Calculated properties

[PW91] rhombohedral Fe5CuSe6 [#148]: calculated VBM–CBM gap = 0.00 eV
[PBEsol] tetragonal HgPbTe2 [#123]: lowest optical phonon frequency at Γ (imaginary shown as negative) = 15.30 cm^-1
[PBEsol] cubic TiNbRu2 [#225], at 15 GPa: avg. Fermi velocity v_F = 3.702 10⁵ m/s
[PBE] Ca2BiNbO6 [I4/m]: volume per atom = 14.4 Å³/atom
[HSE06@PBE] In8TeSeS6 [Cm]: calculated VBM–CBM gap = 1.80 eV
[rev-vdW-DF2] trigonal Ti5NbN6 [#164], uniaxial [1-100] strain of +2.25%, laterally clamped: calculated VBM–CBM gap = 0.00 eV
[rVV10] trigonal Al3B5N6P2 [#156] (remark: doubtful: the gap is so narrow that the bands may be inverted): reciprocal of the direction-averaged inverse hole effective mass = 0.116 mₑ
[PBEsol] AlTaO4 [Cmc21], on the lattice of ScTaO4: mean nearest-neighbour distance = 1.851 Å, mean bond length between the Al site and its 7 nearest neighbours = 2.265 Å
[r2SCAN] orthorhombic Ga2BAsSb2 [#44]: volume per atom = 23.1 Å³/atom
[PBEsol] tetragonal Pb3SnNb2O9 [#123], keeping the Pb3SnTi2O9 lattice: mean nearest-neighbour distance = 2.143 Å, mean bond length between the Nb site and its 6 nearest neighbours = 1.985 Å
[PBEsol] trigonal BaCa2S3 [#164]: average electron effective mass = 0.41 mₑ
[PBEsol+D3(BJ)] hexagonal zinc tin nitride (ZnSnN2) [#187] (remark: doubtful): average DOS within approximately ±0.2 eV of the Fermi level = 0.106 states/eV per atom
[PBEsol] orthorhombic SrCaHfMnO6 [#47], keeping the SrCaTiMnO6 lattice: maximum site-projected spin moment = 2.574 μ_B
[r2SCAN+D3(BJ)] hexagonal ordered Ta0.5Nb0.5WSe4 [#187], [11-20] axis strained uniaxially by -1.5%: cell parameter along the c axis = 25.95 Å, density ρ = 8.349 g/cm^3, mean nearest-neighbour distance = 2.553 Å, shortest center-to-vertex distance in the Se coordination polyhedron = 2.537 Å, d_max from Se to its first coordination shell = 2.582 Å, strain averaged over the two transverse directions = 0.292 %
[PBE+D3(BJ)] V2O5 [C2/m]: formation energy = -2.09 eV per atom; vs experiment: V2O5 (Pmmn): formation enthalpy -373 kcal/mol, or -2.31 eV/atom (298 K)
[PBE0@PBE] rhombohedral GaAlO3 [#148], at 12 GPa: calculated direct gap E_g,dir = 6.883 eV; vs experiment: GaAlO3 (alloy, R-3c): band gap 6.45 eV (film, XPS energy-loss onset)
[r2SCAN0] orthorhombic LiCr3O8 [#58] (remark: not the ground state): net magnetization = 0.25 μ_B/atom
[LDA] cubic VAg3 [#221]: net magnetization = 0.84 μ_B/atom
[r2SCAN+rVV10] orthorhombic ordered Hf0.25Ti0.75Si2 [#38], under biaxial strain of -1% in the (100) plane: average DOS within approximately ±0.4 eV of the Fermi level = 0.243 states/eV per atom
[LDA] trigonal ordered CuS0.5Se0.5 [#156], under biaxial strain of +1.5% in the (0001) plane: calculated VBM–CBM gap = 0.00 eV
[PBE] rhombohedral ordered Sc0.75In0.25N [#166], [1-100] axis strained uniaxially by +3.6%: cell parameter a = 3.316 Å, cell parameter along the c axis = 31.22 Å, density ρ = 5.240 g/cm^3, mean nearest-neighbour distance = 2.262 Å, shortest center-to-vertex distance in the N coordination polyhedron = 2.248 Å, d_max from N to its first coordination shell = 2.408 Å
[PBEsol] trigonal ordered VGe0.5Sn0.5 [#156]: avg. Fermi velocity v_F = 2.863 10⁵ m/s
[PBE] In8N7As [Cm], +1% biaxial strain in the (100) plane: average DOS within approximately ±0.4 eV of the Fermi level = 0.058 states/eV per atom, strain-induced change in total energy = 1.963 meV per atom, ⟨σ_∥⟩ (tension positive) = 1.857 GPa
[WC] rhombohedral tetraaluminium tricarbide, under biaxial strain of +1.5% in the (0001) plane: volume per atom = 11.9 Å³/atom; vs experiment: unstrained Al4C3 (R-3m): volume 11.42 Å³/atom (diffraction)
[GW (G0W0 from PBE)] monoclinic ordered GeS0.5Te0.5 [#8], under biaxial strain of -2.25% in the (100) plane: calculated VBM–CBM gap = 0.18 eV
[PBE+D3(BJ)] tetragonal ordered CuIn0.5Al0.5S2 [#82], under biaxial strain of -2% in the (001) plane: volume per atom = 19.5 Å³/atom
[PBE] MgZn4O5 [R3m], on the lattice of CdZn4O5: mean nearest-neighbour distance = 2.046 Å, mean bond length between the Mg site and its 4 nearest neighbours = 2.036 Å
[CHGNet 0.3.0+D3(BJ) (machine-learned potential)] orthorhombic ordered Sn0.5Si0.5O2 [#65], under biaxial strain of -0.8% in the (100) plane: volume per atom = 9.9 Å³/atom
[PET-OMat-S (machine-learned potential)] hexagonal Co3NiCu3In [#187]: volume per atom = 12.5 Å³/atom
[optB88-vdW] cubic LiMgIn2 [#216], at 6 GPa: average DOS within approximately ±0.2 eV of the Fermi level = 0.463 states/eV per atom, avg. Fermi velocity v_F = 9.364 10⁵ m/s
[PET-MAD-S 1.6 (machine-learned potential)] tetragonal Pb2HgSn2Te5 [#99]: volume per atom = 32.2 Å³/atom
[revPBE] CuAu-I ordered InGaAs2 [P-4m2], +1.5% biaxial strain in the (001) plane: volume per atom = 27.6 Å³/atom